Calculated properties

C11H24Cl6In2Te2 (space group P-1)
functional: r2SCAN+rVV10
electron effective mass m*: 1.68 m₀

K2SF2Cl4 (space group I4/mmm), on the lattice of K2SeF2Cl4
functional: DFT-r2SCAN
remark: doubtful
electron effective mass m*: 0.88 m₀

HgPb3Se2Te2 (space group R3m)
functional: DFT-PBEsol
formation energy from the elements: -0.34 eV/atom

FePd2Ni (space group P2/m), at 8 GPa
functional: DFT-PBEsol
net spin moment: 1.08 Bohr magnetons per atom

KNaZn3O4 (space group Cm)
functional: DFT-r2SCAN
computed VBM–CBM gap: 1.68 eV

Ge2Te3 (space group P-31m), +1.5% uniaxial strain along [0001], other dimensions held
functional: r2SCAN+rVV10
mean density of states in a window of roughly ±0.2 eV centred on EF: 0.368 states/eV per atom
elastic strain energy: 0.552 meV per atom
uniaxial stress (+ tensile, − compressive): 0.454 GPa

Ti3Se5Te (space group R3)
functional: r2SCAN+D3(BJ)
mean density of states in a window of roughly ±0.2 eV centred on EF: 0.281 states/eV per atom

Na2HfF6 (space group P-31m)
functional: DFT-PBEsol
remark: doubtful
mean NN distance: 2.065 Å
average distance from the Hf site to its 6 nearest neighbors: 1.998 Å

InGa3BP5 (space group R3m)
functional: DFT-HSE06
computed VBM–CBM gap: 0.99 eV

SiO2 (space group P1), -1% uniaxial strain along [100]
functional: Tersoff (force field)
elastic strain energy: 0.428 meV per atom
uniaxial stress (+ tensile, − compressive): -0.718 GPa

SrAg4Zn (space group P-6m2)
functional: DFT-PBEsol
single-crystal elastic constant C44: 24.93 GPa
polycrystalline Poisson's ratio ν (Hill average): 0.340
isotropic aggregate VP: 3.757 km/s
transverse acoustic velocity vT in polycrystalline form: 1.850 km/s
elastic-constant Debye temperature TD: 226.3 K

ordered VS1.5Se0.5 (space group P3m1), on the lattice of Cr2S3Se
functional: vdW-DF2
mean density of states in a window of roughly ±0.2 eV centred on EF: 0.370 states/eV per atom
near-EF spin polarization: -51.05 %
highest spin magnetic moment among all atomic sites: 0.863 μ_B

Pt4Mn3Fe (space group I4/mmm)
functional: DFT-PBEsol
remark: not the ground state
volume per atom: 14.0 A^3/atom

ScCuOSe (space group R-3m)
functional: DFT-PBEsol
electron effective mass m*: 1.24 m₀

ordered In0.5Al0.5P (space group P-4m2), at 2 GPa
functional: AM05
computed minimum direct energy gap: 1.729 eV
experiment: In0.5Al0.5P (zincblende random alloy, F-43m): smallest direct gap 2.6 eV (film, low-temperature optical absorption)

rock salt CrC, -3% biaxial strain in the (001) plane, other dimensions held
functional: DFT-PBEsol
lowest zone-center optical phonon frequency (negative if imaginary): 470.7 cm^-1